trigonal BaSr$_{2}$ZnSi$_{2}$O$_{8}$ (space group P$\bar{3}$m1), (11$\bar{2}$0) plane strained biaxially by -0.75% by DFT-r2SCAN -> perpendicular strain ε$_{⊥}$ along the (11$\bar{2}$0) normal 0.579 %
trigonal LaInSi$_{2}$ (space group P$\bar{3}$m1), (11$\bar{2}$0) plane strained biaxially by -4.5% by DFT-r2SCAN (remark: without LO-TO splitting) -> highest optical phonon frequency at Γ 349 cm-1
trigonal LiNbO$_{3}$, (0001) plane strained biaxially by -0.5% by DFT (LDA) -> computed E$_{g}$^dir 3.609 eV [lab value: unstrained LiNbO3 (R3c): smallest direct gap 3.9 eV (single crystal, 298 K, direct transition)]
tetragonal Ba$_{2}$GeO$_{4}$ (space group I4/mmm), ε = +2% along [001], all other strain components zero by rigid-ion Morse (force field) -> lowest zone-centre optic mode frequency (negative when imaginary) 100.2 cm-1
trigonal Sc$_{2}$InN$_{3}$ (space group P$\bar{3}$m1) by DFT-PBEsol -> mean atomic volume 11.7 Å³/atom
trigonal GaAl$_{2}$PAs$_{2}$ (space group P3m1), pressure: 4 GPa by PET-OMAD-S (machine-learned potential) -> orientation-averaged phonon thermal conductivity at 300 K 26.97 W/mK, lattice contribution to the thermal conductivity normal to the c axis at 300 K 30.48 W/mK, lattice thermal conductivity parallel to c (300 K) 19.93 W/mK, lattice thermal conductivity (κ$_{xx}$ + κ$_{yy}$ + κ$_{zz}$)/3 at 300 K with one isotope per element 27.19 W/mK
Na2TiWN4 (space group I-4) by DFT-HSE06 -> maximum phonon frequency at Γ (simulation cell) 1022 cm-1
rhombohedral ordered In$_{0.5}$Al$_{0.5}$Sb (space group R3m) by DFT (LDA) (remark: doubtful: it includes the strain energy of another functional's geometry) -> relative energy vs. the P$\bar{4}$m2 polymorph 5.04 meV atom⁻¹
monoclinic LaAuS$_{2}$ (space group P2$_{1}$/m), +2.4% axial strain in the [100] direction by DFT-HSE06 -> computed E$_{g}$^dir 2.323 eV
SiSbH (space group P3m1) by r2SCAN+D3(BJ) -> directional harmonic mean hole mass ⟨1/m$_{h}$*⟩⁻¹ 0.217 m₀
cubic LaNiSb (space group F$\bar{4}$3m) by DFT (LDA) (remark: without LO-TO splitting) -> highest optical phonon frequency at Γ 170 cm-1
YAuOS (space group Cmme) by TASK -> effective mass of electrons 1.28 m₀
orthorhombic ordered Hf$_{0.5}$Ti$_{0.5}$GeO$_{4}$ (space group Cmmm) by DFT-PBEsol -> mean atomic volume 10.4 Å³/atom
monoclinic CsHS (space group P2$_{1}$/m), (010) plane strained biaxially by +1% by rSCAN -> computed E$_{g}$^dir 3.497 eV
Sc2AlHg (space group Fm-3m), on the lattice of Sc2AlIn by MS0 -> computed bandgap energy 0.00 eV
monoclinic MgMoO$_{4}$ (space group P2$_{1}$/c) by PET-OMat-S (machine-learned potential) (remark: doubtful; without LO-TO splitting) -> highest optical phonon frequency at Γ 946 cm-1
monoclinic CaHfGeO$_{5}$ (space group C2/c), +3% biaxial (001) strain at constant perpendicular cell length by DFT-r2SCAN -> lowest zone-centre optic mode frequency (negative when imaginary) 38.22 cm-1, mean clamped-ion dielectric constant 3.491, polarization-averaged long-wavelength refractive index 1.869
orthorhombic AlB$_{2}$PAs$_{2}$ (space group Imm2), +1.2% axial strain in the [010] direction by DFT-PBEsol -> mean atomic volume 15.8 Å³/atom
tetragonal BaAuInGe$_{2}$ (space group I4mm) by DFT-PBEsol -> lowest zone-centre optic mode frequency (negative when imaginary) 52.60 cm-1, 300 K lattice-scattering resistivity in the basal plane 13.78 μΩ cm, phonon-limited resistivity along the c axis at 300 K 29.16 μΩ cm, EPC constant λ 0.413, 300 K electron mean free path 10.13 nm
tetragonal K$_{2}$MgCl$_{2}$I$_{2}$ (space group I4/mmm) by r2SCAN+D4 -> computed bandgap energy 4.39 eV
triclinic ordered KI$_{0.25}$Cl$_{1.75}$ (space group P1) by DFT-PBEsol -> formation energy per atom -1.32 eV per atom
rhombohedral Ca$_{2}$Rh$_{3}$P (space group R$\bar{3}$m) by PET-OMAD-S (machine-learned potential) -> modulus of rigidity (Hill average) 51.55 GPa, Young's modulus (Voigt–Reuss–Hill average) 136.3 GPa, elastic constant C$_{11}$ 221.4 GPa, elastic constant C$_{12}$ 78.60 GPa, elastic constant C$_{13}$ 82.02 GPa, elastic constant C$_{33}$ 221.6 GPa
TiNb (space group Imma) by DFT-r2SCAN -> ρ 6.660 g/cm3, ⟨d$_{NN}$⟩ 2.709 angstrom, unit-cell parameter a 3.302 angstrom, lattice parameter b 4.782 angstrom, c-axis length 8.891 angstrom, mean distance between the niobium site and the 2 closest atoms 2.640 angstrom
α-CO (space group P213), at 1 GPa by HSE06+D3 -> mean atomic volume 18.6 Å³/atom
cubic LiYPtPb (space group F$\bar{4}$3m) by WC (remark: doubtful: the gap is so narrow that the bands may be crossed or inverted) -> computed bandgap energy 0.11 eV
orthorhombic K$_{2}$ZnSe$_{2}$ (space group Immm) by LAK -> computed bandgap energy 1.17 eV [lab value: K2ZnSe2 (Ibam): band gap 3.4 eV (powder, diffuse reflectance)]
rhombohedral Ag$_{3}$Al (space group R$\bar{3}$m) by DFT-r2SCAN -> 300 K lattice-scattering resistivity in the basal plane 5.473 μΩ cm, phonon-limited resistivity along the c axis at 300 K 5.012 μΩ cm, EPC constant λ 0.273, 300 K electron mean free path 23.44 nm [lab value: Ag3Al (P4332): resistivity 36.4 μΩ cm (298 K, printed as conductivity), resistivity 36.4 μΩ cm (298 K)]
orthorhombic GaAlBSb$_{3}$ (space group Imm2) by PET-MAD-S 1.6 (machine-learned potential) -> lowest zone-centre optic mode frequency (negative when imaginary) 61.65 cm-1, orientation-averaged phonon thermal conductivity at 300 K 29.22 W/mK, lattice thermal conductivity (κ$_{xx}$ + κ$_{yy}$ + κ$_{zz}$)/3 at 300 K with one isotope per element 30.29 W/mK
Na2In2SeTe3 (space group C2) by DFT-PBEsol (remark: without LO-TO splitting) -> highest optical phonon frequency at Γ 200 cm-1
tetragonal Sr$_{2}$CuZnN (space group P4/mmm) by MACE-MPA-0 (machine-learned potential) -> mean atomic volume 22.5 Å³/atom
tetragonal Ta$_{2}$V$_{2}$WCr (space group P4mm) by rVV10 -> N(E) within ~0.4 eV of E$_{F}$ 1.079 states/eV per atom
triclinic CsZnSbBr$_{5}$Cl (space group P1) by DFT-r2SCAN (remark: doubtful) -> directional harmonic mean hole mass ⟨1/m$_{h}$*⟩⁻¹ 6.678 m₀